Crystal  Symmetry  System  Functional  Remark  Result  expt.
Mn4CoGa  No. 12  -  PET-OMat-S (machine-learned potential)  -  highest zone-centre vibration of the computed cell 289.2 cm⁻¹  -
corundum-type V2O3  R-3c  +0.8% uniaxial strain along [0001]  r2SCAN meta-GGA  -  lattice constant a 4.959 Å; lattice constant c 14.12 Å; density 4.965 g/cm³; mean distance to the nearest neighbour 1.971 Å; shortest distance from O to its first shell of neighbours 1.971 Å; longest distance from O to its first shell of neighbours 2.067 Å  unstrained V2O3 (R-3c): density = 4.87 g/cm³ (293 K); unstrained V2O3 (corundum, R-3c): a = 4.952, c = 14.005 Å (298 K)
CoCuSn2  No. 119  -  DFT (PBEsol)  -  net magnetic moment 0.2 μB/atom  -
CdIn2Te4  No. 121  -  PET-OMAD-S+D3(BJ) (machine-learned potential)  -  volume 32 Å³/atom  CdIn2Te4 (I-4): volume = 34.10 Å³/atom (diffraction)
Ni3N  No. 187  -  DFT (PBEsol)  -  density 8.397 g/cm³; mean distance to the nearest neighbour 2.069 Å; lattice constant a 2.601 Å; lattice constant c 6.416 Å; mean distance from the Ni site to its first shell of neighbours 2.343 Å  Ni3N (hexagonal, P6322): density = 7.66 g/cm³
NaPbSb  P4/nmm  -  DFT-LDA  -  formation energy -0.1 eV/atom  -
zinc-blende GaN  -  12 GPa  Tersoff (force field)  without LO-TO splitting  highest zone-center phonon frequency 848 cm-1  GaN (F-43m) at ambient pressure: highest zone-centre phonon = 552 cm⁻¹
K2MgZnSTe2  No. 8  -  DD-r²SCANH  -  calculated smallest direct gap 3.838 eV  -
Mg3CdSe4  No. 166  -  MACE-MPA-0 (machine-learned potential)  -  formation energy -1.0 eV/atom  -
MgCdPbZnSe4  I-4  -  vdW-DF2  -  calculated smallest direct gap 1.780 eV  -
Li4CuAsBrCl  No. 44  -  HSE06 hybrid DFT  -  calculated smallest direct gap 1.998 eV  -
GaS  No. 166  uniaxially strained by -1% along [11-20]  LDA+SOC  -  calculated smallest direct gap 1.469 eV  GaS (3-layer polytype, R-3m): band gap = 2.55 eV (film, room-temperature photoluminescence)